Calculated properties

Within DFT-PBEsol, rocksalt scandium nitride in Fm-3m, cubic (+2% biaxial strain in the (111) plane) is found to have a lowest optical phonon at the zone centre (negative if imaginary) of 269.7 cm⁻¹.

InNaF4 in R-3m, rhombohedral was studied in PET-MAD-S 1.6 (machine-learned potential), where its bulk modulus equals 69 GPa.

Within PET-OMat-S (machine-learned potential), 2H-CuAlO2 in P63/mmc (-3.6% biaxial strain in the (0001) plane) is found to have a lowest optical phonon at the zone centre (negative if imaginary) of 75.62 cm⁻¹.

Within DFT-PBEsol, AlGa2N3 in P3m1, trigonal (P3m1 order with 33% unlike pairs) is found to have an energy relative to the P3m1 order with 17% unlike pairs of 1.011 meV/atom.

Within PBE+D3(BJ), VWS4 in P-6m2, hexagonal is found to have a volume of 17 Å³/atom.

Within DFT (LDA), GaInS2 in Pmn21, orthorhombic (on the lattice of InGaSe2) is found to have a calculated smallest direct gap of 1.355 eV.

HfSiO4 (hafnium silicate) in F-43m, cubic was studied in DFT-PBEsol, where its calculated band gap equals 4.8 eV. Experimentally, HfSiO4 (amorphous) has a band gap of 6.0 eV.

Within DFT-PBE, Fe2SeTe in P-3m1 is found to have a density of 7.556 g/cm³, a mean distance to the nearest neighbour of 2.556 Å, a lattice constant a of 3.997 Å, a lattice constant c of 10.11 Å and a mean distance from the Fe site to its first shell of neighbours of 2.603 Å.

Within DFT-PBEsol, CsCNS in Pnma, orthorhombic (+1.2% shear strain between [010] and [001]) is found to have a mean electron mass of 0.88 m_e.

Within DFT-PBEsol, BiSrSbO6 in P312, trigonal (at 15 GPa) is found to have a hole mass (harmonic mean over directions) of 2.767 m_e.

Within LAK, WSnO5 in Pm, monoclinic is found to have a calculated band gap of 0.8 eV.

Within PET-OMAD-S (machine-learned potential), HgPbSeTe in P3m1, trigonal (remark: without LO-TO splitting) is found to have a top optical phonon of 144 cm-1.

Hg8S7Se in P3m1, trigonal was studied in MACE-MPA-0 (machine-learned potential), where its shear modulus (Hill average) equals 14.42 GPa, its Young's modulus (Hill average) equals 39.20 GPa, its elastic constant C11 equals 66.46 GPa, its elastic constant C12 equals 39.49 GPa, its elastic constant C13 equals 31.85 GPa and its elastic constant C33 equals 79.78 GPa.

CdHgSSe in P3m1 was studied in Stillinger-Weber (force field), where its elastic constant C44 equals 25.11 GPa, its Poisson's ratio (Hill average) equals 0.297, its longitudinal speed of sound in a polycrystal equals 3.800 km/s, its transverse speed of sound in a polycrystal equals 2.042 km/s and its elastic Debye temperature equals 228.1 K.

Within r2SCAN+rVV10, LiNbO3 (lithium niobate) in C2/m, monoclinic (+1% uniaxial strain along [010]) is found to have a hole mass (harmonic mean over directions) of 1.462 m_e, an energy relative to the unstrained cell of 0.596 meV/atom and a uniaxial stress, positive in tension of 1.641 GPa.

B2 RuNb was studied in rSCAN, where its density of states within about 0.2 eV of the Fermi level equals 1.574 states/eV per atom and its mean Fermi velocity equals 3.401 10⁵ m/s.

Within GW (G0W0@LDA), AlInPSb in Pmm2, orthorhombic (-3% uniaxial strain along [001], other dimensions held) is found to have a calculated smallest direct gap of 0.682 eV.

TiC (titanium carbide) in P63mc, hexagonal was studied in DFT-PBEsol, where its volume equals 11 Å³/atom. Experimentally, TiC (Fm-3m) has a volume of 10.13 Å³/atom (diffraction).

GeSi3C6 in Cm, monoclinic (-2% biaxial strain in the (001) plane) was studied in DFT-PBE, where its lattice constant a equals 16.56 Å, its lattice constant b equals 2.765 Å, its lattice constant c equals 4.330 Å, its density equals 3.951 g/cm³, its mean distance to the nearest neighbour equals 1.707 Å and its shortest distance from Ge to its first shell of neighbours equals 2.155 Å.

AgW3 in P2/m, monoclinic was studied in EAM (force field), where its volume equals 17 Å³/atom.

A sheet of SnGe3Se4 (-0.8% biaxial strain in its plane) was studied in HSE06@PBE, where its calculated band gap equals 1.3 eV.

Within hybrid DFT (HSE06), TiSSe in P3m1, trigonal (on the lattice of SnSSe) is found to have a calculated band gap of 1.0 eV.

A freestanding sheet of Sb2PCl2I was studied in revPBE+D3(BJ), where its ionization energy equals 4.9 eV.

SnTi3 in Pm-3m, cubic was studied in MS2, where its density of states within about 0.2 eV of the Fermi level equals 1.262 states/eV per atom and its mean Fermi velocity equals 1.913 10⁵ m/s.

Within SevenNet-l3i5 (machine-learned potential), AlInO3 in R3c, rhombohedral is found to have an elastic constant C44 of 83.14 GPa, a Poisson's ratio (Hill average) of 0.268, a longitudinal speed of sound in a polycrystal of 6.969 km/s, a transverse speed of sound in a polycrystal of 3.924 km/s and an elastic Debye temperature of 592.5 K.

Within DFT (LDA), Hf2CaO5 in Cmcm, orthorhombic is found to have a volume of 14 Å³/atom.

Within PET-OMat-S (machine-learned potential), Sn2CuAg5 in Pm, monoclinic is found to have an energy of formation of 0.0 eV/atom.

Ni3CdCs4F12 in R-3m, rhombohedral was studied in HSE03, where its net moment equals 0.3 μB/atom.

SnPb in F222, orthorhombic (-1% biaxial strain in the (100) plane) was studied in DFT-PBEsol, where its longest distance from Pb to its first shell of neighbours equals 3.232 Å and its strain normal to the (100) plane equals 0.842 %.

Within r2SCAN+rVV10, Pb4P2S5Te2 in R-3m, rhombohedral is found to have a density of 6.636 g/cm³, a mean distance to the nearest neighbour of 2.837 Å, a lattice constant a of 4.014 Å, a lattice constant c of 70.27 Å and a mean distance from the P site to its 6 nearest neighbours of 2.737 Å.

Within DFT (r2SCAN), Al4As3Sb in Amm2, orthorhombic is found to have a calculated band gap of 1.2 eV.

Within mBJ, PbCdTe2 in P3m1, trigonal is found to have a calculated band gap of 1.5 eV.